Computed values

rev-vdW-DF2 gives Pd3Sc2S6 (No. 12) a volume of 19.5 Å³/atom.
r2SCAN+rVV10 predicts that Ti4CO4 (No. 147) has a computed energy gap of 0.00 eV.
r2SCAN+U+rVV10 predicts that Zn2VO(PO4)2 (No. 108) has a max. atomic moment of 0.72 μB, a spontaneous magnetization of 0.00 T and a ferromagnetic stabilization energy relative to the lowest competing magnetic order of -1 meV per magnetic atom. Experiment gives it an ordered moment of 0.66 μB (for V, 1.5 K, neutron powder diffraction).
r²SCAN gives the pyroxene CaNiGe2O6 (110) surface an E_surf of 0.91 J m⁻².
r²SCAN predicts that the Mn2Al5 (10-10) surface (No. 194) has a WF of 4.33 eV.
r2SCAN+U predicts that Pb2Mo2O(P2O7)2 (No. 2) has a volume of 15.9 Å³/atom.
r2SCAN+rVV10 gives TlGeSe3 (Cc) a density of 5.97 g/cm^3, an energy relative to the most stable decomposition products of 5 meV/atom and an atomisation energy per atom of 3.26 eV per atom.
r2SCAN+DMFT at 600 K with a fixed double counting predicts that Cr3Fe3Ga2B (No. 189) (double counting: fixed, bands: r2scan, kelvin: 600) has a magnetic-ion share of the DMFT DOS at the gap edge where that share is smaller (0 if gapless or if a wide band sets the gap) of 0.00 %.
r2SCAN+rVV10 gives Cu3VO6 (No. 2) a density of 5.35 g/cm^3, an energy relative to the most stable decomposition products of 6 meV/atom and an atomisation energy per atom of 4.82 eV per atom.
r2SCAN+rVV10 gives ordered CdTe0.25Se0.75 (No. 8) a magnetization M of 0.00 μB per atom.
r²SCAN gives Ca2PdZrO6 (P21/m) a volume of 12.2 Å³/atom.
r2SCAN+rVV10 gives ZnFeZrS7 (No. 6) (no spin) a density of 4.07 g/cm^3, an atomisation energy per atom of 4.15 eV per atom and a Fermi-level density of states of 0.165 per eV per atom.
r²SCAN predicts that La3Si3Sb (P4/mmm) has a ΔE_f of -0.73 eV per atom.
r²SCAN predicts that the (100) surface of germanium dibromide (GeBr2) (No. 227) has an E_surf of 0.05 J m⁻².
r²SCAN gives BaY2TiO6 (P21) a density of 5.65 g/cm^3, an energy relative to the most stable decomposition products of 87 meV/atom and an atomisation energy per atom of 6.75 eV per atom.
r²SCAN gives CaCuSnS2 (No. 129) a ΔE_f of -0.97 eV per atom.
r²SCAN predicts that K8Os3Nb5O24 (No. 139) has a magnetization M of 0.07 μB per atom.
r²SCAN predicts that Nb3O5 (No. 2) (no spin) has a volume of 13.1 Å³/atom.
r²SCAN gives AuInHfF6 (No. 111) a magnetization M of 0.00 μB per atom.
r2SCAN+DMFT at 600 K with a fixed double counting gives FeNi3GaGe3 (No. 6) (double counting: fixed, bands: r2scan, kelvin: 600) a magnetic-ion share of the DMFT DOS at the gap edge where that share is smaller (0 if gapless or if a wide band sets the gap) of 0.00 %.
r²SCAN gives the (001) surface of BaAgCuTiSe4 (I-4) (remark: perhaps lowered by a distortion) an E_surf of 0.43 J m⁻².
r2SCAN+U+rVV10 predicts that CsFe12Si16O48 (No. 5) has a ΔE_f of -2.53 eV per atom.
r2SCAN+rVV10 predicts that Sn2RuSe6 (C2/m) has a computed energy gap of 0.00 eV.
r²SCAN gives the MgV6O15 (20-1) surface (No. 8) an E_surf of 0.47 J m⁻².